When Mo4SSe7 (Pm) (-1.2% uniaxial strain along [100]) is calculated with HSE06@PBE, the calculated energy gap is 1.16 eV. When NbZr4N5 (Immm) is calculated with vdW-DF-cx (remark: doubtful: it includes the strain energy of another functional's geometry), the heat of formation is -2.03 eV per atom. When In5PAs4 (I-4) is calculated with MACE-MPA-0 (machine-learned potential) (remark: without LO-TO splitting), the top zone-centre optical mode is 299 cm^-1. When TaMoSe2Te2 (P3m1) is calculated with DFT (PBEsol), the calculated energy gap is 0.00 eV. When Ge9Si (R3m) is calculated with DFT-LDA, the C33 is 168.1 GPa, the C44 is 51.57 GPa, the Poisson's ratio (Hill) is 0.198, the H_V (empirical estimate) is 8.633 GPa, the polycrystalline P-wave velocity is 5.381 km/s and the v_t (polycrystal) is 3.301 km/s. We ran r2SCAN meta-GGA on open-framework silicon (Si24) and found that its average volume per atom is 21.7 A^3/atom. In experiments on Si (Fd-3m), the volume is 20.02 Å³/atom (298 K, diffraction). When MgZn5S6 (P3m1) is calculated with DFT (PBEsol), the mass density is 3.819 g cm⁻³, the average nearest-neighbour interatomic distance is 2.325 Å, the unit-cell parameter a is 3.813 Å, the c is 18.77 Å and the mean Mg-site bond distance (CN = 4) is 2.402 Å. When berndtite (tin disulfide) (P-3m1) (uniaxial strain ε = -2% along [11-20]) is calculated with HSE06@PBE, the calculated energy gap is 2.04 eV. Experimentally, unstrained SnS2 (hexagonal, P-3m1) has a band gap of 2.22 eV (300 K). When Li3Ag (Fm-3m) is calculated with DFT (PBE), the C44 is 20.12 GPa and the Poisson's ratio (Hill) is 0.364. When PdAg (P-6m2) is calculated with DFT (PBEsol), the density of states at the Fermi level is 0.451 states/eV per atom and the Fermi-surface average of v_F is 7.038 10⁵ m/s. We ran DFT (PBE) on a sheet of WReS3Se and found that its near-Fermi-level density of states (DOS, window half-width ≈ 0.2 eV) is 0.478 states/eV per atom. When Sr2Cu3O4Cl2 (I4/mmm) (keeping the Sr2Cu3O4Br2 lattice) is calculated with DFT (PBEsol) (remark: doubtful), the near-Fermi-level density of states (DOS, window half-width ≈ 0.4 eV) is 0.251 states/eV per atom and the maximum local spin moment is 0.435 μ_B. Measurements on unstrained Sr2Cu3O4Cl2 (I4/mmm) find an ordered moment of 0.8 μB (single crystal, for Cu, 10 K, neutron diffraction).